DFT results

## WMoS2Se2 [P-6m2], -3.6% biaxial strain in the (0001) plane
rev-vdW-DF2 results
volume: 18 Å3/atom

## 2H-ScCuO2, -1.2% biaxial strain in the (10-10) plane
rigid-ion Morse (force field) results
volume: 13 Å3/atom
experiment: unstrained ScCuO2 (P63/mmc): volume 12.79 Å³/atom (250 K, diffraction)

## CaZn3O4 [P3m1, #156]
MACE-MPA-0 (machine-learned potential) results
volume: 14 Å3/atom

## TaVN2 [Amm2, #38], +1.6% biaxial strain in the (001) plane
PET-OMat-S (machine-learned potential) results
volume: 10 Å3/atom